DFT results

Compound; Symmetry; Functional; Result; observed
YLF (LiYF4); -; rVV10; magnetic moment 0.00 μB per atom; -
Sn in Si(001) under −3% strain exposed to Sb at Δμ_Sb = −0.29 eV; -; r2SCAN; "specific surface energy 0.663 J/m2; surface-clearing potential -0.983 eV; distance to the nearest phase transition 0.69 eV"; -
orthorhombic PbI2; Pmmn, #59; rev-vdW-DF2; mean atomic volume 43.4 Å³/atom; PbI2 (R-3m): volume = 41.84 Å³/atom (diffraction)
normal spinel MgIn2O4; -; r2SCAN; "volumetric mass density 5.90 g/cm3; signed distance to the hull of all other phases (positive above) 39 meV/atom; crystal binding energy relative to isolated atoms 4.69 eV/atom"; -
tetragonal CuZnS2; P-4m2, #115; r2SCAN; "volumetric mass density 4.37 g/cm3; signed distance to the hull of all other phases (positive above) 36 meV/atom; crystal binding energy relative to isolated atoms 3.42 eV/atom; density of states at the Fermi level 0.42 per eV per atom"; -
Lu2O2S; P63/mmc; GW (G₀W₀@r2SCAN); theoretical band gap E_g 4.62 eV; Lu2O2S (P-3m1): optical gap = 4.48 eV (at an unstated temperature, by diffuse reflectance, on a powder)
monoclinic Ba2Rh3In; Cm, #8; r2SCAN; mean atomic volume 26.2 Å³/atom; -
tetragonal ErTaOs2(001) slab; P4/mmm, #123; RPBE; RPBE energy of N2 fragments coadsorbed on neighboring sites -1.23 eV; -
rhombohedral PbCd(BO3)2(10-14) slab; R-3, #148; HSE06, with the vacuum from r2SCAN+rVV10; "ionization energy I from DFT-HSE06 8.24 eV; depth of the HSE06 conduction band edge below the vacuum level at the most stable surface 5.15 eV"; -
trigonal ScGeAsO6; P312, #149; r2SCAN; heat of formation -2.23 eV/atom; -
cubic LiPt2Sn; Fm-3m, #225; PBE; "volumetric mass density 13.34 g/cm3; signed distance to the hull of all other phases (positive above) 13 meV/atom; crystal binding energy relative to isolated atoms 4.54 eV/atom; density of states at the Fermi level 0.44 per eV per atom"; -
YBiO2Br2; P21/m; r2SCAN+rVV10; "self-trapped hole level depth 1.25 eV; self-trapped hole (STH) binding energy 0.26 eV"; -